Calculated properties

DFT (PBEsol) run on TiO2 (titania) (P42/nmc, No. 137) finished: frequency of the lowest Γ-point optical mode (negative values denote imaginary frequencies) = -101.9 cm⁻¹, mean electronic dielectric constant ε_∞ = 8.083, mean long-wavelength refractive index = 2.843, optical birefringence (extraordinary minus ordinary) = -0.447; vs observed: TiO2 (P42/mnm): electronic permittivity 6.34 (average over crystal directions); TiO2 (anatase, I41/amd): refractive index 2.52 (powder, pigment); TiO2 (rutile, P42/mnm): size of the birefringence 0.287 (mean value)